Calculated properties

Mo₆Ta [R-3m], ε_biax = +1% in the (0001) plane; PBEsol; atomic volume 16 A^3/atom
Ta₂YLuO₈ [P2]; r²SCAN; hole conductivity effective mass (directional harmonic mean) 2.008 m_e
Al₂NiMo [P4/mmm]; LDA; density of states within about 0.2 eV of the Fermi energy 0.633 states/eV per atom; average vF 2.524 10⁵ m/s
ZrInF₅ [Imm2]; LDA (remark: doubtful: it includes the strain energy of another functional's geometry); formation enthalpy -3.3 eV/atom
TaTlK₂Se₄ [I-42m]; rev-vdW-DF2; hole conductivity effective mass (directional harmonic mean) 0.994 m_e
Ba3Sr3As2PBr3 [Cm]; PET-MAD-S 1.6 (machine-learned potential); atomic volume 36 A^3/atom
GeSnS₃Te [P3m1], ε_biax = -1% in the (0001) plane; rVV10; atomic volume 24 A^3/atom
Pb4SnSTe4 [R-3m]; GW (G0W0@r²SCAN); calculated electronic band gap 0.6 eV
calcite-type LuBO₃; LDA; atomic volume 11 A^3/atom [observed: volume 11.31 Å³/atom (diffraction)]
Au₃PdScHf [Imm2]; PET-OMat-S (machine-learned potential); formation enthalpy -0.8 eV/atom
MoLi₂Br₆ [R-3]; r²SCAN+rVV10; lattice parameter a 6.567 Å; cell parameter along the c axis 18.16 Å; theoretical density 4.330 g/cm3; avg. NN distance rNN 2.580 Å
Mg₃CdS₂Te₂ [Pm], ε_biax = -1.5% in the (001) plane; r²SCAN; static dielectric constant κ 8
AlNa₂I₃ [Immm]; PBEsol; atomic volume 33 A^3/atom
GaCu₂AgO₄ [I-42m]; PBEsol; density of states within about 0.2 eV of the Fermi energy 0.401 states/eV per atom; spin polarisation near the Fermi level -3.83 %; shear modulus (VRH average) 26.47 GPa; Young's modulus E in the Hill approximation 74.05 GPa; elastic stiffness constant C11 223.3 GPa; elastic stiffness constant C12 169.5 GPa
ScRbTe₂ [P6₃/mmc], ε_biax = +1.6% in the (0001) plane; HSE06; calculated electronic band gap 1.8 eV
SnAlS₂ [I4/mcm]; TM; atomic volume 23 A^3/atom
FeSeS [Pmn2₁], under +0.75% shear between [010] and [001]; PBEsol (remark: without LO-TO splitting); highest phonon wavenumber at q = 0 (without LO–TO splitting) 426 cm^-1
MgAgAsO4 [Cmcm]; PET-OMat-S (machine-learned potential); lowest Γ-point phonon frequency excluding acoustic modes (imaginary reported as negative) 51.01 cm^-1
AlCoIrZr [F-43m]; r²SCAN; Debye temperature from elastic constants 390.2 K
Ga₂AgTi [P4/mmm]; HSE06; density of states within about 0.2 eV of the Fermi energy 0.337 states/eV per atom; average vF 6.126 10⁵ m/s; shear modulus (VRH average) 53.88 GPa; Young's modulus E in the Hill approximation 139.7 GPa; elastic stiffness constant C11 169.8 GPa; elastic stiffness constant C12 92.00 GPa
Na2ThSb2 [P-3m1]; PBEsol; lowest Γ-point phonon frequency excluding acoustic modes (imaginary reported as negative) 93.01 cm^-1
GaIn₃N₂As₂ [Cm]; BEEF-vdW; formation enthalpy 0.0 eV/atom
LiO [Pnma]; PBEsol; theoretical density 2.361 g/cm3; avg. NN distance rNN 1.759 Å; lattice parameter a 5.321 Å; b-axis length 3.937 Å; cell parameter along the c axis 6.160 Å; minimum Li–neighbor distance d_min 1.982 Å [observed: LiO (hexagonal, P63/mmc): density 2.31 g/cm³ (298 K)]
Ir5GaAl4 [P4/mmm]; LAK; density of states within about 0.2 eV of the Fermi energy 0.274 states/eV per atom